Q: What does HSE06 give for lithium scandium oxide (LiScO2) [I41/amd]?
A: The calculated band gap is 5.75 eV.

Q: What does r2SCAN give for Co2GeS4 [P-42m]?
A: The largest atomic moment is 2.18 μB, the magnetisation is 0.00 T and the lead of parallel spins over the best other order is -142.3 meV per magnetic atom.

Experiment gives CeRu3Si2 (P6/mmm) a band gap of 0 eV (a metal, no gap).
Q: What does PBE give for CeRu3Si2 [P6/mmm]?
A: The calculated band gap is 0.00 eV.

Q: What does r2SCAN give for LiAuF4 [C2/c]?
A: The electronic permittivity by r2SCAN is 2.67.

Q: What does r2SCAN give for TcAl2 [I4/mmm] (remark: the magnetic order is undecided)?
A: The net magnetic moment is 0.27 μB per atom.

Q: What does r2SCAN+rVV10 give for CsSrScBr6 [I-4]?
A: The density is 3.66 g/cm³, the energy above competing phases is 92 meV/atom and the cohesive energy is 3.84 eV/atom.

Q: What does r2SCAN give for Mn4WN5 [I-4]?
A: The largest atomic moment is 3.35 μB, the magnetisation is 0.00 T, the size of the spin polarisation at Fermi level is 0.0 % and the lead of parallel spins over the best other order is -334 meV per magnetic atom.

Q: What does PBEsol+DMFT at 600 K with a fixed double counting give for Ti4As3 [I-43d]?
A: The magnetic ions' share of the states at the poorer edge of the gap by DMFT, taken as 0 if there is no gap or a wide band sets it is 0.0 %.

Q: What does r2SCAN give for IrCu3H6 [P-31c]?
A: The density is 6.55 g/cm³, the energy above competing phases is 122 meV/atom and the cohesive energy is 3.16 eV/atom.

Task: estimate the r2SCAN result for KPbSb [P63mc].
Answer: volume 38.3 Å³ per atom

Q: What does r2SCAN give for VWFe [I4mm]?
A: The net magnetic moment is 0.41 μB per atom.

Q: What does r2SCAN give for CsGdPt4Ga2 [P-6m2]?
A: The net magnetic moment is 0.00 μB per atom.

Task: estimate the r2SCAN result for KMgMnSb2 [I-4m2].
Answer: volume 29.2 Å³ per atom

Task: estimate the r2SCAN result for Lu2Ni2Zn [Immm].
Answer: volume 17.1 Å³ per atom

Q: What does r2SCAN+U give for Sr2CoWO6 [C2/m]?
A: The net magnetic moment is 0.00 μB per atom.

Task: estimate the a study of an altermagnet's splitting in HSE06 (with r2SCAN's k-mesh correction) result for Ag2MnTe2 [Cc] (remark: from a coarse k-mesh).
Answer: mean altermagnetic splitting in HSE06 0.041 eV